Calculated properties

Rb2CaCdF6 (P4/mcc, No. 124) by DD-r2SCANH with spin-orbit coupling → calculated band gap E_g 10.0 eV
Y2CF2 (P-3m1, No. 164) by DD-RSH-CAM with spin-orbit coupling → calculated band gap E_g 2.3 eV
chalcopyrite CuInS2 by HSE → calculated band gap E_g 1.3 eV; vs lab value: band gap = 1.56 eV (powder, optical transmission)
BaMgSbF (P4/nmm, No. 129) by HSE → calculated band gap E_g 1.8 eV
BSe (R-3m, No. 166) by HSE → calculated band gap E_g 2.6 eV
Bi9Sn8Te9 (C2/m) by r2SCAN+rVV10 → calculated band gap E_g 0.0 eV
SnV4O12 (P-1, No. 2) by DD-RSH-CAM with spin-orbit coupling → calculated band gap E_g 4.7 eV
Pd9Te8 (Fm-3m, No. 225) by r²SCAN → calculated band gap E_g 0.0 eV
PmCd2F7 (P6_3/mmc, No. 194) by HSE (remark: 4f levels left out) → calculated band gap E_g 5.8 eV
Cs2TlAlF6 (Fm-3m, No. 225) by HSE → calculated band gap E_g 6.7 eV
Sc5Hf2Ta3Os10 (I4/mmm, No. 139) by GGA-PBEsol → calculated band gap E_g 0.0 eV
In2GeTe6 (C2/c, No. 15) by HSE → calculated band gap E_g 1.2 eV
Sr2GaRuO6 (I4/m, No. 87) by r²SCAN → calculated band gap E_g 1.0 eV
Te4S2O13 (Pm, No. 6) by r2SCAN+D4 → calculated band gap E_g 3.5 eV
Ag2S3 (Fdd2, No. 43) by DD-r2SCANH with spin-orbit coupling → calculated band gap E_g 1.9 eV
Be4ZrN4 (P4/nbm, No. 125) by HSE → calculated band gap E_g 2.6 eV
SrLaMgSbO6 (Pc, No. 7) by HSE → calculated band gap E_g 5.5 eV
CaMoS4 (C2/m, No. 12) by HSE → calculated band gap E_g 1.9 eV
NaLi3V4O12 (P1, No. 1), no spin by r²SCAN → calculated band gap E_g 3.4 eV
C2H6BPO3 (P3, No. 143) by HSE → calculated band gap E_g 6.8 eV
Ca2Hf2N3 (R-3m, No. 166) by r²SCAN → calculated band gap E_g 0.0 eV
Ba7ZnNb16O48 (Pm, No. 6) by r2SCANh → calculated band gap E_g 3.6 eV
PbMg(BO3)2 (R-3, No. 148) by HSE → calculated band gap E_g 3.6 eV
Bi3Sb3F22 (P1, No. 1) by HSE → calculated band gap E_g 5.4 eV